Computed values

With DFT (PBE), we obtain for a neutral Ni vacancy defect (v_Ni) in ilmenite nickel(II) titanate (space group R-3, No. 148) (cell size N_atoms = 40) (remark: not the ground state) a net spin moment of the cell of 12 μB and a largest spin moment on one atom of 1.411 μB. With DFT (PBE), we obtain for an In-on-Zn substitution (In_Zn) (site 3 of 3) in Mg2Zn3Te5 (space group Cm, No. 8) (1 out of 9) (remark: doubtful: it includes the strain energy of another functional's geometry) a substitution energy of 0.87 eV. With r2SCAN meta-GGA, we obtain for a (001)-oriented rutile vanadium dioxide surface (5.7 Å thick layer) (remark: doubtful: it includes the strain energy of another functional's geometry) a surface energy of 1.28 J/m2. With SevenNet-0 (machine-learned potential), we obtain for a P-on-Si substitution (P_Si) (site 1 of 5) in GeSi9 (space group Cm, No. 8) (1 out of 27) a substitution energy of -0.29 eV. Calculations on a (010)-oriented CuGaSSe surface (space group Cc, No. 9) (11.7 Å thick layer) with DFT-LDA yield a calculated band gap of 0.89 eV. Experimentally, bulk CuGaSSe (I-42d) has a band gap of 2.08 eV (experimental value quoted from Samanta). Calculations on YScB4 (space group Pmmm, No. 47) with MACE-MPA-0 (machine-learned potential) yield an energy of mixing from YB2 and ScB2 in the P6/mmm structure of 36.38 meV/atom. Calculations on Ti4Ni4Si3Ge (space group P-43m, No. 215) with DFT (PBEsol) yield a volume of 14.1 Å³/atom. Calculations on MgSn2Ge3O6 (space group Pmm2, No. 25) with rVV10 (remark: doubtful: the cell and its end members may not have kept one structure) yield an energy of mixing from MgSn5O6 and MgGe5O6 in the Pmm2 structure of 12.19 meV/atom.